DFT results

According to DFT (PBEsol), KClO4 (Pnma) (compare: mixture) has a PBEsol equilibrium volume of 15.22 A^3/atom and a PBEsol formation enthalpy ΔHf at 0 K of -0.763 eV atom⁻¹. As measured, it has a volume of 14.80 Å³/atom (120 K, diffraction) and a formation enthalpy of -432.8 kJ/mol, or -0.7476 eV/atom (298.15 K, evaluated thermochemical table). According to DFT (PBEsol), Ru8B7P (Amm2) (compare: mixture) has a PBEsol equilibrium volume of 10.34 A^3/atom and a PBEsol formation enthalpy ΔHf at 0 K of -0.365 eV atom⁻¹. According to DFT (PBEsol), TlBCl4 (P-1) (compare: structure) has a PBEsol equilibrium volume of 28.85 A^3/atom and a PBEsol formation enthalpy ΔHf at 0 K of -0.966 eV atom⁻¹. According to DFT (PBEsol), Zn2BeCrN4 (I-4) (compare: mixture) has a PBEsol equilibrium volume of 9.99 A^3/atom and a PBEsol formation enthalpy ΔHf at 0 K of -0.415 eV atom⁻¹.